Q: What does DFT-r2SCAN give for ordered K<sub>2</sub>Se<sub>0.5</sub>Te<sub>0.5</sub> (P4/mmm)?
A: The volume is 41.7 Å³ per atom.

Q: What does DFT-r2SCAN give for In<sub>2</sub>AlP<sub>2</sub>Sb (P3m1)?
A: The volume is 26.8 Å³ per atom.

Task: estimate the DFT (LDA) result for BaAg2Al3 (P6/mmm).
Answer: volume 20.4 Å³ per atom

Q: What does DFT-PBEsol give for chalcopyrite CuBS<sub>2</sub> (+1% uniaxial deformation along [110])?
A: The volume is 13.8 Å³ per atom.

Q: What does DFT-r2SCAN give for Zn2HfO4 (C2/m)?
A: The volume is 12.7 Å³ per atom.

Q: What does DFT (LDA) give for GaO (Imm2) (+1% uniaxial deformation along [010])?
A: The volume is 15.1 Å³ per atom.

Task: estimate the SCAN+rVV10 result for YAl3O6 (R3).
Answer: volume 9.5 Å³ per atom

Task: estimate the PET-MAD-S 1.6+D3(BJ) (machine-learned potential) result for FrAu3Se2 (C2/m) (remark: doubtful: it relaxed to a cell whose proportions differ from the given one's by over 8%).
Answer: volume 29.9 Å³ per atom

Q: What does DFT-r2SCAN give for ordered GaP<sub>0.5</sub>Sb<sub>0.5</sub> (R3m)?
A: The volume is 24.4 Å³ per atom.

Task: estimate the r2SCAN+D3(BJ)-ATM result for CsCl-type VRu ((110)-plane biaxial strain: +1%).
Answer: volume 13.4 Å³ per atom
In the lab, unstrained VRu (Pm-3m) shows a volume of 13.37 Å³/atom (diffraction).

Task: estimate the r2SCAN+D3(BJ) result for HfSnSe<sub>4</sub> (C2/m).
Answer: volume 25.8 Å³ per atom

Q: What does DFT-HSE06 give for Co<sub>2</sub>Zn<sub>2</sub>Ge (P-3m1)?
A: The volume is 13.3 Å³ per atom.